When BaTiO3 (R3m) at ambient pressure is measured, the volume is 12.84 Å³/atom (diffraction). With PET-OMAD-S (machine-learned potential), we obtain for rhombohedral BaTiO3 (at 2.5 GPa) an average volume per atom of 12.5 A^3/atom.
With PET-OMat-S (machine-learned potential), we obtain for L11 NiCu [R-3m] an average volume per atom of 11.2 A^3/atom.
With PET-MAD-S 1.6 (machine-learned potential), we obtain for GaAl2P2As [I-4m2] (remark: without LO-TO splitting) a highest optical phonon frequency at Γ of 445 cm⁻¹.
With PET-OMAD-S (machine-learned potential), we obtain for ordered RbBr0.25Cl0.75 [Pm-3m] a B_0 of 15 GPa.